First-principles data

| formula | symmetry | system | functional | remark | result | expt. |
|---|---|---|---|---|---|---|
| MgAl2O4 spinel | Fd-3m | -3% uniaxial strain along [001], other dimensions held | rigid-ion Morse (force field) | - | strain energy 7.209 meV/atom; uniaxial stress σ (positive in tension) -8.325 GPa | - |
| In1 N3 Y2 | No. 164 | - | PBE | - | modulus of rigidity (Hill average) 86.60 GPa; VRH Young's modulus 219.6 GPa; elastic modulus C<sub>11</sub> 304.6 GPa; elastic modulus C<sub>12</sub> 96.15 GPa; elastic modulus C<sub>13</sub> 80.24 GPa | - |
| Cu2O | Pn-3m | - | PBEsol | - | lowest q = 0 optical phonon frequency ν<sub>opt</sub> (minus sign if imaginary) 64.57 1/cm | - |
| C1 Si1 | No. 187 | -1% biaxial strain in the (0001) plane | LDA | - | lowest q = 0 optical phonon frequency ν<sub>opt</sub> (minus sign if imaginary) 70.79 1/cm | - |
| cassiterite (SnO<sub>2</sub>) | - | -0.8% biaxial strain in the (001) plane | LDA | - | volume 12 Å³ per atom | unstrained SnO2 (P42/mnm): volume = 11.91 Å³/atom (diffraction) |
| Hg1 Y1 | No. 221 | - | PBEsol | - | elastic modulus C<sub>44</sub> 39.05 GPa; polycrystalline Poisson's ratio ν (Hill average) 0.335; polycrystalline longitudinal sound velocity 3.377 km/s; aggregate shear-wave velocity V<sub>S</sub> 1.682 km/s; Debye temperature from elastic constants 193.1 K | - |
| Ni1 Ru1 Si2 | No. 123 | - | r2SCAN | - | average DOS within approximately ±0.2 eV of the Fermi level 0.300 states/eV per atom; mean magnitude of the group velocity on the Fermi surface 5.058 10⁵ m/s | - |
| Al2 Co1 Ru1 | No. 123 | 1 + 1 superlattice | PBEsol | - | Debye temperature from elastic constants 577.9 K | - |
| Ni1 Pd1 | No. 141 | - | PET-OMat-S (machine-learned potential) | - | bulk modulus K 176 GPa | - |
| zinc-blende InP | F-43m | -1% biaxial strain in the (001) plane | PET-MAD-S 1.6 (machine-learned potential) | - | volume 26 Å³ per atom | unstrained InP (F-43m): volume = 25.03 Å³/atom (diffraction) |
| β-MoB2 | R-3m | +1.5% biaxial strain in the (0001) plane, other dimensions held | PBEsol | - | electron-phonon resistivity at 300 K 10 μΩ cm | unstrained MoB2 (hexagonal, P6/mmm): resistivity = 45 μΩ cm |
| Mo1 N2 Ti1 | No. 187 | - | rSCAN | - | formation enthalpy -1.2 eV/atom | - |
| Ni1 Sb1 Y1 | No. 216 | - | PBEsol | - | lowest q = 0 optical phonon frequency ν<sub>opt</sub> (minus sign if imaginary) 172.9 1/cm; Tr(κ<sub>L</sub>)/3 at room temperature 9.577 W m⁻¹ K⁻¹; isotopically pure lattice thermal conductivity κ<sub>pure</sub> at room temperature, averaged over x, y and z 9.839 W m⁻¹ K⁻¹ | thermal conductivity = 2.3 W/(m K) (300 K, lattice part) |
| Ga-I | - | at 5 GPa | revPBE | - | average DOS within approximately ±0.2 eV of the Fermi level 0.176 states/eV per atom | - |
| CsCl-type TaMo | - | - | MS2 | - | formation enthalpy -0.2 eV/atom | - |
| half-Heusler ZrNiSn | F-43m | - | r2SCAN | - | lowest q = 0 optical phonon frequency ν<sub>opt</sub> (minus sign if imaginary) 197.2 1/cm | - |
| WRuSi | F-43m | - | PET-OMat-S (machine-learned potential) | - | modulus of rigidity (Hill average) 71.32 GPa; VRH Young's modulus 194.5 GPa; elastic modulus C<sub>11</sub> 299.7 GPa; elastic modulus C<sub>12</sub> 205.7 GPa; elastic modulus C<sub>44</sub> 94.35 GPa; polycrystalline Poisson's ratio ν (Hill average) 0.363 | - |
| zinc-blende AlP | No. 216 | +1.6% biaxial strain in the (110) plane, other dimensions held | WC | without LO-TO splitting | ω<sub>max</sub>(Γ) 420 1/cm | unstrained AlP (zincblende, F-43m): zone-centre TO phonon = 54.5 meV |
| C2 Hf1 Nb1 | No. 123 | - | r2SCAN | - | lowest q = 0 optical phonon frequency ν<sub>opt</sub> (minus sign if imaginary) 188.1 1/cm | - |
| Ag1 Al3 | No. 123 | - | rSCAN | doubtful: it includes the strain energy of another functional's geometry | formation enthalpy 0.0 eV/atom | - |
| C1 Hf2 P1 | No. 160 | - | PBEsol | - | average DOS within approximately ±0.2 eV of the Fermi level 0.480 states/eV per atom; mean magnitude of the group velocity on the Fermi surface 4.057 10⁵ m/s; directionally averaged bare plasma frequency 3.653 eV; basal-plane Drude plasma energy ħω_p 3.378 eV; Drude plasma energy ħω_p along the c axis 4.150 eV; direction-averaged resistivity scaling figure of merit (ρ<sub>0λ</sub>) 16.75 10⁻¹⁶ Ω m² | - |
| hcp Cd | No. 194 | -0.75% biaxial strain in the (10-10) plane | PBE | - | calculated band gap E<sub>g</sub> 0.0 eV | unstrained Cd (P63/mmc): band gap = 0 eV (a metal, no gap) |
| ordered Mg<sub>0.5</sub>Zn<sub>0.5</sub>S<sub>0.5</sub>Se<sub>0.5</sub> | No. 156 | at 6 GPa | LDA (VWN) | - | electron band mass 0.18 mₑ | - |
| rock-salt ScP | No. 225 | at 4 GPa | PBE | - | average DOS within approximately ±0.2 eV of the Fermi level 0.128 states/eV per atom; directionally averaged bare plasma frequency 3.197 eV; direction-averaged resistivity scaling figure of merit (ρ<sub>0λ</sub>) 36.07 10⁻¹⁶ Ω m² | - |